First-principles data

We ran AM05 on Mo4CrMn3 in P4/mmm and found that its net spin moment is 0.4 μB/atom.
We ran TASK on rutile O2Sn in P42/mnm and found that its conduction-band effective mass is 0.25 mₑ. Experimentally, it has an electron mass of 0.3 m_e (density-of-states).
We ran HSE06 hybrid DFT on CoCu8MnPd2 in I4mm (remark: doubtful: it includes the strain energy of another functional's geometry) and found that its formation energy from the elements is -0.1 eV atom⁻¹.
When C2Mo3N3Ta2 in P3m1 is calculated with MACE-MPA-0 (machine-learned potential), the C44 is 61.92 GPa, the Poisson's ratio (Voigt–Reuss–Hill average) is 0.361, the polycrystalline P-wave velocity is 6.592 km/s, the transverse wave speed cT in a polycrystalline solid is 3.073 km/s and the Debye temperature from elastic constants is 468.6 K.
We ran r²SCAN+rVV10 on ordered PbZnS1.75Se0.25 in P3m1 and found that its volume is 26 Å^3/atom.
When PdNi2BiIn6 in Pm is calculated with SG4, the calculated band gap Eg is 0.0 eV.
We ran HSE06+D3(BJ) on C3H6N8O6 in P-1 (at 1 GPa) (remark: without LO-TO splitting) and found that its highest optical phonon frequency at Γ is 3653 1/cm.
We ran evGW0@r²SCAN on InAl7As7P in Cm and found that its calculated minimum direct energy gap is 2.044 eV.
We ran r2SCAN meta-GGA on BaAgCuAs2 in P4/nmm and found that its formation energy from the elements is -0.6 eV atom⁻¹.
We ran HSE06 hybrid DFT on ClHRb2 in P4/mmm and found that its calculated band gap Eg is 4.3 eV.
When Mn5Rh in Cmmm is calculated with MACE-MPA-0 (machine-learned potential), the volume is 12 Å^3/atom.
We ran r2SCAN meta-GGA on Nb3Te4V2 in Cm (same cell size and shape as Ta2Nb3Te4) (remark: doubtful: it relaxed to a cell whose proportions differ from the given one's by over 8%) and found that its DOS within ~0.2 eV of EF is 0.427 states/eV per atom.
We ran PET-OMat-S (machine-learned potential) on PdSeTl in C2/m and found that its volume is 26 Å^3/atom.
When 1T-Te2Zr (-1% [11-20] uniaxial strain) is calculated with DFT-LDA, the DOS within ~0.2 eV of EF is 0.322 states/eV per atom and the mean magnitude of the group velocity on the Fermi surface is 4.500 10⁵ m/s.
We ran r²SCAN+rVV10 on CO3Pb in Pmmn and found that its volume is 12 Å^3/atom. Experiment gives CO3Pb (Pnma) a volume of 13.50 Å³/atom (diffraction).
When LuSnO in P4/nmm is calculated with r2SCAN meta-GGA, the formation energy from the elements is -2.3 eV atom⁻¹.
When ordered Ba0.5Sr0.5Ca2PSb in I4mm is calculated with PET-OMAD-S+D3(BJ) (machine-learned potential), the volume is 33 Å^3/atom.
When CuFeBi in P4/nmm (-0.8% uniaxial strain along [001]) is calculated with DFT-LDA, the net spin moment is 0.8 μB/atom.
We ran SG4 on AgCuPdSn in Pmmm and found that its formation energy from the elements is -0.2 eV atom⁻¹.
When hcp Sn in P63/mmc is calculated with RPA@r²SCAN, the ΔE vs. the cubic diamond phase is 139.8 meV atom⁻¹.
When ordered Ba0.5Sr0.5PtPb3 in Amm2 is calculated with HSE06 hybrid DFT, the formation energy from the elements is -0.5 eV atom⁻¹.
We ran r2SCAN meta-GGA on ordered Ta0.5Nb0.5O2 in Pmn21 (20 GPa) and found that its lattice constant a is 2.810 angstrom, its b is 9.899 angstrom, its unit-cell parameter c is 4.649 angstrom, its density is 8.675 g/cm^3, its mean NN distance is 1.956 angstrom and its shortest bond length from Ta to its first coordination sphere is 1.930 angstrom.
We ran MACE-MPA-0 (machine-learned potential) on Cu2CdO4 in I41/a and found that its formation energy from the elements is -0.8 eV atom⁻¹.
When Mg3Mn2Ni in P4/mmm is calculated with MACE-MPA-0 (machine-learned potential), the C44 is 67.48 GPa, the Poisson's ratio (Voigt–Reuss–Hill average) is 0.257, the polycrystalline P-wave velocity is 5.003 km/s, the transverse wave speed cT in a polycrystalline solid is 2.861 km/s and the Debye temperature from elastic constants is 373.6 K.
When AlIn2O6V in R3 is calculated with HSE06 hybrid DFT, the calculated band gap Eg is 2.4 eV.
We ran GGA-PBEsol on HfTiPd2Ge4 in P4mm and found that its formation energy from the elements is -0.6 eV atom⁻¹.
We ran N12 on Pb3S4Sn in C2/c (-1.5% [001] uniaxial strain) and found that its strain energy per atom is 1.242 meV atom⁻¹ and its uniaxial stress σ (positive in tension) is -0.944 GPa.
When FeSi-type CrGe (-3% (001) biaxial strain) is calculated with rSCAN (remark: doubtful), the strain energy per atom is 24.56 meV atom⁻¹ and the mean in-plane normal stress in the tension-positive convention is -10.02 GPa.
We ran HSE06+D3 on β-acetonitrile (C2H3N) in Cmc21 (+3% uniaxial strain along [010]) and found that its volume is 10 Å^3/atom. In the lab, unstrained C2H3N (Cmc21) shows a volume of 10.74 Å³/atom (206 K, diffraction).
When C6H12N2S4 in P-1 (4 GPa) is calculated with DFT-LDA, the calculated band gap Eg is 0.0 eV.
When IrPbRhSc3 in P4mm is calculated with LAK, the DOS within ~0.4 eV of EF is 0.463 states/eV per atom.
When CdMg2S2Te in Cmc21 is calculated with GGA-PBEsol, the conduction-band effective mass is 0.19 mₑ.